Computed values

[GGA-PBEsol] ScNiGa (P63/mmc): bulk modulus = 117 GPa
[r²SCAN] Co1 Cu1 Mo6 (Pm-3) (remark: doubtful: it includes the strain energy of another functional's geometry): formation energy = 0.13 eV per atom
[PET-OMAD-S (machine-learned potential)] TiTa2Ru3 (P4/mmm): volume = 15.0 Å³ per atom
[r²SCAN] Al1 Bi2 O6 Sc1 (R3) (remark: doubtful): hole mass (harmonic mean over directions) = 2.326 m_e
[vdW-DF-cx] Mo1 N5 Nb4 (Amm2): volume = 10.6 Å³ per atom
[GGA-PBEsol] Lu3 S2 Te1 (P-3m1), lattice fixed to that of La3TeS2: density of states within about 0.2 eV of the Fermi level = 0.637 states/eV per atom, Drude plasma energy (mean over directions) = 3.139 eV, Drude plasma energy (in the basal plane) = 3.276 eV, Drude plasma energy (along c) = 2.848 eV, resistivity times mean free path, ρλ (mean over directions) = 22.04 10⁻¹⁶ Ω m², resistivity times mean free path, ρλ (in the basal plane) = 22.27 10⁻¹⁶ Ω m²
[vdW-DF-cx] Ag1 Pd1 Sr2 (R3m): calculated band gap = 0.00 eV
[GW (G0W0@r2SCAN)] montroydite (mercury(II) oxide), (001)-plane biaxial strain: -2%: calculated band gap = 2.66 eV; vs observed: unstrained HgO (Pnma): band gap 1.9 eV (powder)
[GGA-PBEsol] Br1 Cs1 O6 Pd1 (P312) (remark: without LO-TO splitting): highest zone-center phonon = 647 cm⁻¹
[LDA] Ca2 Cu1 Pt3 (R-3m) (remark: doubtful: it includes the strain energy of another functional's geometry): formation energy = -0.85 eV per atom
[GGA-PBEsol] C3 Hf1 Nb2 (Immm) (remark: without LO-TO splitting): highest zone-center phonon = 639 cm⁻¹
[GGA-PBEsol] Ag1 Pt2 Ru1 (P4/mmm): resistivity times mean free path, ρλ (mean over directions) = 6.683 10⁻¹⁶ Ω m², resistivity times mean free path, ρλ (in the basal plane) = 5.648 10⁻¹⁶ Ω m², resistivity times mean free path, ρλ (along c) = 10.55 10⁻¹⁶ Ω m², Poisson's ratio (Hill average) = 0.320, longitudinal speed of sound in a polycrystal = 4.647 km/s, transverse speed of sound in a polycrystal = 2.393 km/s